Lattice constant a: theory against experiment

Hf6Ni16Si7 (Fm-3m). Experiment gives 11.39 Å (Th6Mn23 type (G phase)). Calculations give 11.4 Å with DFT (PBE).

MnAu2Al (Fm-3m). In the lab it is 6.36 Å (L21, 298 K) and 6.358 Å (Cu2AlMn type (L21)). Calculations give 6.314 Å with DFT (PBEsol) and 6.386 Å with DFT (PBE).

Cs2GdAgCl6 (Fm-3m). Measurements give 10.758 Å (elpasolite (cubic K2NaAlF6 type), powder X-ray diffraction). Calculations give 10.62 Å with DFT (PBEsol) and 10.91 Å with PBE+U.

shandite-type Pd3Pb2Se2. Measurements give 5.893 Å (diffraction). Calculations give 6.009 Å with r2SCAN meta-GGA.